Calculated properties

Crystal, Symmetry, Case, Method, Remark, Result, experiment
hafnium monosilicide, "Cmcm, orthorhombic", -, r2SCAN+rVV10, -, electronic density of states near the Fermi level (within about 0.4 eV) 0.306 states/eV per atom, -
rocksalt gallium nitride, -, -, AM05, without LO-TO splitting, top zone-centre optical mode 246 cm-1, GaN (F-43m): highest zone-centre phonon = 552 cm⁻¹
CoNiB2, "Amm2, orthorhombic", +1.5% isotropic strain within the (001) plane, BLYP, -, electronic density of states near the Fermi level (within about 0.2 eV) 0.524 states/eV per atom; average electron speed at the Fermi level 3.283 10⁵ m/s, -
NaNbS2, "P63/mmc, hexagonal", "+3% equibiaxial strain in (10-10), other strain components zero", PET-OMAD-S (machine-learned potential), -, lowest Γ-point phonon frequency excluding acoustic modes (imaginary reported as negative) 42.52 cm-1, -
WTi3O8, C222, -3% biaxial strain in the (010) plane, DFT (PBEsol), -, a 5.277 angstrom; lattice parameter b 10.01 angstrom; lattice parameter c 5.279 angstrom; ρ_calc 5.426 g/cm³; mean nearest-neighbor separation 1.919 angstrom; minimum first-shell distance around O 1.897 angstrom, -
MgSnO2, "P4mm, tetragonal", at 2 GPa, PBE0@PBE, -, calculated direct band gap 3.243 eV, -
Nb2W3, "Fmmm, orthorhombic", -, AM05, -, volume per atom 16.3 Å³ per atom, -
AuBiAsI, "R3m, rhombohedral", -, SevenNet-0+D3(BJ) (machine-learned potential), without LO-TO splitting, top zone-centre optical mode 250 cm-1, -
ordered Mg0.5Zn0.5Se0.75Te0.25, "Cm, monoclinic", -, PET-MAD-S 1.6 (machine-learned potential), -, lowest Γ-point phonon frequency excluding acoustic modes (imaginary reported as negative) 48.62 cm-1, -
MoSO4, "Cmmm, orthorhombic", -, PET-OMat-S (machine-learned potential), doubtful: it relaxed to a cell whose proportions differ from the given one's by over 8%; without LO-TO splitting, top zone-centre optical mode 621 cm-1, -
cubic RbPbI3, Pm-3m, -, DFT (r2SCAN), -, lowest Γ-point phonon frequency excluding acoustic modes (imaginary reported as negative) -29.00 cm-1, -
Cd3Zn3S5Se, Cm, -, PET-OMat-S (machine-learned potential), -, volume per atom 23.7 Å³ per atom, -